First-principles data

formula & space group & experiment & method & volume per atom [A^3/atom] \\
\hline
cubic RhNb3 & Pm-3n & volume 16.73 Å³/atom (diffraction) & HSE12s & 16.6 \\
cubic ordered TiAgCuAl0.25Ga0.75 & P-43m & - & r²SCAN & 14.9 \\
orthorhombic Pd2LuSi & Pnma & - & PBEsol & 16.5 \\
tetragonal ordered CaIn0.5Ga0.5P & P4mm & - & PBEsol & 23.6 \\
triclinic VCsSSe2 & P-1 & - & r²SCAN & 30.0 \\
Ge3SiO8 & P2/m & - & rigid-ion Morse (force field) & 9.1 \\
Cr3S4-type Co3Se4 & - & volume 16.40 Å³/atom (diffraction) & HSE06 & 17.6 \\
triclinic Mo6V3Nb3Si4 & P1 & - & r²SCAN & 14.6 \\
orthorhombic ordered RhAl1.5In1.5 & Pmc21 & - & optPBE-vdW & 19.2 \\
triclinic GeCr2VSe2S4 & P1 & - & PBEsol & 17.9 \\
RbKAg2Te2 & P-3m1 & - & PBEsol & 32.0 \\
monoclinic Pt2VS3Se3 & Cm & - & rev-vdW-DF2 & 19.6 \\